DFT results

Cu4O6PbSr (space group C2/m, No. 12) (-4.5% uniaxial strain along [100]) was studied in r²SCAN, where its volume per atom equals 13.3 Å^3/atom.
When CdTe (F-43m) is measured, the volume is 34.01 Å³/atom (diffraction). hexagonal CdTe was studied in Stillinger-Weber (force field), where its volume per atom equals 34.4 Å^3/atom.
Within PBEsol, MoCr4Al (space group F-43m) is found to have a volume per atom of 12.5 Å^3/atom.
As measured, unstrained S2Ti (C2/m) has a volume of 39.12 Å³/atom (diffraction). Within PBEsol, c-S2Ti (+2% biaxial strain in the (110) plane) is found to have a volume per atom of 19.0 Å^3/atom.
TaB12 (space group Fm-3m) was studied in LAK, where its volume per atom equals 7.6 Å^3/atom.
When unstrained C6H6S6 (P21/c) is measured, the volume is 14.51 Å³/atom (293 K, diffraction). C6H6S6 (space group P21/c, No. 14) (+1.6% uniaxial strain along [010]) was studied in PET-OMat-S+D3(BJ) (machine-learned potential), where its volume per atom equals 13.0 Å^3/atom.
Within MACE-MPA-0 (machine-learned potential), BaO3P (space group Fm-3m, No. 225) is found to have a volume per atom of 12.7 Å^3/atom.
Within PBEsol, Au3NaTe4Zr (space group Imm2, No. 44) is found to have a volume per atom of 29.9 Å^3/atom.